Calculated properties

When tetragonal PbTiO₃ is calculated with GW (G₀W₀@PBE), the computed band gap is 3.6 eV. We ran DFT (PBEsol) on NaLaIrO₄ (space group I4mm) and found that its computed band gap is 0.0 eV. When a 2D sheet of VS₂ is calculated with r2SCAN meta-GGA, the computed band gap is 0.5 eV. When Li₄NH (space group I4₁/a) is calculated with WC, the computed band gap is 1.9 eV. When InAl₂P₃ (space group P3m1) is calculated with DFT-LDA, the computed band gap is 1.2 eV. We ran DFT (PBE) on Hf6CoBi2 (space group P-62m) (+3% biaxial strain in the (0001) plane, other dimensions held) and found that its computed band gap is 0.0 eV. We ran HSEsol on KMgH3 (space group Pm-3m) (+1.5% biaxial strain in the (001) plane, other dimensions held) and found that its computed band gap is 3.3 eV. We ran r2SCAN meta-GGA on Pd₂SiGe (space group P2₁) (uniaxially strained by -1% along [010]) (remark: doubtful: it relaxed to a cell whose proportions differ from the given one's by over 8%) and found that its computed band gap is 0.0 eV. Experimentally, unstrained InN (P63mc) has a band gap of 0.7 eV (approximate). We ran MS2 on rock-salt InN (space group Fm3̄m) (in the ScN lattice) and found that its computed band gap is 0.8 eV. We ran DFT (PBE) on CSi₅ (space group Imm2) and found that its computed band gap is 0.0 eV. We ran DFT-LDA on Ni11Ge2Se4 (space group P4mm) (+2.4% biaxial strain in the (001) plane, other dimensions held) and found that its computed band gap is 0.0 eV. We ran r2SCAN+D3(BJ)+SOC on SnZrNb₂S₈ (space group P3m1) (biaxially strained by +0.8% in the (0001) plane) and found that its computed band gap is 0.0 eV. When Sb₂Se₂Te (space group R3m) is calculated with GW (G₀W₀@PBE) (remark: doubtful: the step to a band edge, which was taken from another method's bands, may not hold here), the computed band gap is 0.2 eV. In experiments on GaAs (F-43m), the band gap is 1.42 eV (300 K, bulk). We ran DFT (PBE) on GaAs (space group R-3m) (remark: doubtful: the gap is so narrow that the bands may be crossed or inverted) and found that its computed band gap is 0.1 eV. We ran PBE+D3(BJ) on WNbSSe3 (space group P3m1) and found that its computed band gap is 0.0 eV. We ran rev-vdW-DF2 on BrF₃ (space group Cmc2₁) (+3% axial strain along [001] at fixed cross-section) and found that its computed band gap is 2.1 eV. When Mg₃ZnF₈ (space group Pmmm) is calculated with DFT (PBE), the computed band gap is 5.3 eV. As measured, Te (P3121) has a band gap of 0.33 eV. When Te (space group P3121) is calculated with HSE06 hybrid DFT, the computed band gap is 0.6 eV. When ZnSnF6 (space group Pm) is calculated with DFT-LDA, the computed band gap is 1.3 eV. We ran DFT-LDA on Pt₄Zn₃Sn₃ (space group P2/m) and found that its computed band gap is 0.0 eV. When BaSr₂Sn₃O₉ (space group P4/mmm) (biaxially strained by +1.6% in the (001) plane) is calculated with HSE06@PBE, the computed band gap is 2.6 eV. When W3MoO12 (space group P4) (-1% biaxial strain in the (001) plane) is calculated with HSE06@PBE, the computed band gap is 2.3 eV. In experiments on PrN (Fm-3m), the smallest direct gap is 1.03 eV (optical absorption edge). We ran DFT (PBEsol) on PrN (space group Fm3̄m) and found that its computed band gap is 0.0 eV. When K2TaSbO6 (space group P4/mmm) is calculated with HSE06@PBE, the computed band gap is 2.3 eV. We ran PBE0+D3(BJ) on BaSrHfTiO₆ (space group Pmmm) (uniaxially strained by -3% along [001]) and found that its computed band gap is 4.6 eV. When HfZrO₄ (space group P4̄m2) (at 20 GPa) is calculated with GW (G₀W₀@LDA), the computed band gap is 6.0 eV. When AuC₆ (space group P6/mmm) (at 12 GPa) is calculated with r2SCAN+SOC, the computed band gap is 0.0 eV. We ran GW (G₀W₀@PBE) on Sc₂O₂Se (space group I4/mmm) and found that its computed band gap is 2.3 eV. We ran HSE06@PBE on a sheet of AlIn4GaTe3Se3 (+1.5% biaxial strain in its plane) and found that its computed band gap is 1.9 eV. When HfTi₂Ni₂Si₃ (space group Pm) is calculated with DFT (PBEsol), the computed band gap is 0.0 eV. We ran DFT (PBE) on Pb₂TiZrO₆ (space group I4mm) and found that its computed band gap is 2.2 eV. When Ga₃Al₃P₄As₂ (space group Pmm2) (uniaxially strained by +1% along [010]) is calculated with r2SCAN meta-GGA, the computed band gap is 1.7 eV.